{"formula": "Li6NBr3", "sg": "I4/m, tetragonal", "case": "initial structure: I4/m", "xc": "PBE+D3(BJ)", "theoretical band gap [eV]": 2.2}
{"formula": "rock-salt silver(I) chloride", "sg": "Fm-3m, cubic", "case": "ε_biax = +2% in the (001) plane", "xc": "GW (G0W0@LDA)", "theoretical band gap [eV]": 2.3, "measured": "unstrained AgCl (Fm-3m): band gap = 3.2 eV (indirect)"}
{"formula": "wurtzite CdO", "sg": "P63mc", "xc": "DFT (r2SCAN)", "shear modulus (Hill average) [GPa]": 14.96, "Young's modulus (Hill average) [GPa]": 42.75, "elastic constant C11 [GPa]": 141.7, "elastic constant C12 [GPa]": 111.1, "elastic constant C13 [GPa]": 94.56}
{"formula": "beta-Li2SO4", "sg": "P21/c", "case": "-3% uniaxial strain along [010], other dimensions held", "xc": "DFT (r2SCAN)", "theoretical smallest direct gap [eV]": 6.912}
{"formula": "strontium hafnate (SrHfO3)", "sg": "Amm2, orthorhombic", "case": "under 10 GPa pressure", "xc": "DFT-PBE", "remark": "doubtful: it includes the strain energy of another functional's geometry", "enthalpy relative to the R3m structure [meV/atom]": -0.040}
{"formula": "HgBe2S2Se", "sg": "Imm2", "xc": "SevenNet-0+D3(BJ) (machine-learned potential)", "lowest optical phonon at the zone centre (negative if imaginary) [cm⁻¹]": 56.52}
{"formula": "baddeleyite-type NbNO", "sg": "P21/c", "case": "+3% uniaxial strain along [001], other dimensions held", "xc": "PET-MAD-S 1.6 (machine-learned potential)", "energy relative to the unstrained cell [meV/atom]": 13.45, "uniaxial stress, positive in tension [GPa]": 12.81}
{"formula": "NiMnNa2O4", "sg": "I-4m2, tetragonal", "xc": "DFT-PBEsol", "density of states within about 0.2 eV of the Fermi level [states/eV per atom]": 0.272, "spin polarisation near the Fermi level [%]": 24.82, "largest spin moment on one atom [μB]": 3.280}
{"formula": "Ba2Li2PAs", "sg": "Pmm2, orthorhombic", "xc": "PET-MAD-S 1.6 (machine-learned potential)", "lowest optical phonon at the zone centre (negative if imaginary) [cm⁻¹]": 62.07}
{"formula": "PtCo2Fe2", "sg": "I4mm, tetragonal", "xc": "DFT-PBE", "theoretical band gap [eV]": 0.0}
{"formula": "Zn2HgMgS4", "sg": "P3m1, trigonal", "case": "ordered P3m1 structure with 40% unlike-atom pairs", "xc": "HSE06@PBE", "theoretical band gap [eV]": 1.9}
{"formula": "MoWTe4", "sg": "P-6m2, hexagonal", "case": "under 2 GPa pressure", "xc": "GW (G0W0@PBEsol)", "theoretical smallest direct gap [eV]": 1.248}
{"formula": "NiYC2", "sg": "Amm2, orthorhombic", "case": "ε_biax = -3% in the (001) plane", "xc": "DFT (r2SCAN)", "lattice constant a [Å]": 3.500, "lattice constant b [Å]": 4.355, "lattice constant c [Å]": 6.117, "density [g/cm³]": 6.113, "mean distance to the nearest neighbour [Å]": 1.808, "shortest distance from Ni to its first shell of neighbours [Å]": 1.916, "measured": "NiYC2 (orthorhombic CeNiC2-type, Amm2): a = 3.573, b = 4.508, c = 6.035 Å (Amm2 setting, powder XRD, on the paper's own axes)"}
{"formula": "Zn3MgO4", "sg": "Pmm2, orthorhombic", "case": "-1.6% uniaxial deformation along [100]", "xc": "DFT-PBEsol", "remark": "doubtful", "hole mass (harmonic mean over directions) [m_e]": 0.596}
{"formula": "YFeTe3", "sg": "Pm-3m", "xc": "AM05", "density of states within about 0.2 eV of the Fermi level [states/eV per atom]": 1.393, "spin polarisation near the Fermi level [%]": -62.20, "largest spin moment on one atom [μB]": 2.389}
{"formula": "Ti2N2O", "sg": "Cmc21, orthorhombic", "xc": "DFT-PBE", "static dielectric constant": 12}
{"formula": "Cu3Au-type Zn3Ti", "xc": "DFT-PBE", "volume [Å³ per atom]": 15, "measured": "volume = 15.20 Å³/atom (diffraction)"}
{"formula": "CoNiSn", "sg": "P3m1", "xc": "DFT-PBE", "remark": "doubtful", "formation energy [eV per atom]": 0.1}
{"formula": "SnNbSr2O6", "sg": "P4/mmm, tetragonal", "xc": "WC", "volume [Å³ per atom]": 14}
{"formula": "BiAl10InBa10", "sg": "Pmm2, orthorhombic", "case": "ε_biax = +2.4% in the (001) plane", "xc": "DFT (r2SCAN)", "volume [Å³ per atom]": 34}
{"formula": "bismuth scandate (BiScO3)", "sg": "P3m1, trigonal", "xc": "DFT-PBEsol", "volume [Å³ per atom]": 13, "measured": "BiScO3 (C2): volume = 13.73 Å³/atom (diffraction)"}
{"formula": "V2HfO6", "sg": "C222, orthorhombic", "xc": "vdW-DF-C09", "net magnetic moment [μB per atom]": 0.2}
{"formula": "Ti2ZrHfO8", "sg": "Pmm2, orthorhombic", "xc": "WC", "theoretical band gap [eV]": 2.1}
{"formula": "KLiTa2O6", "sg": "R32", "xc": "MACE-MPA-0 (machine-learned potential)", "remark": "without LO-TO splitting", "highest zone-center phonon frequency [cm⁻¹]": 907}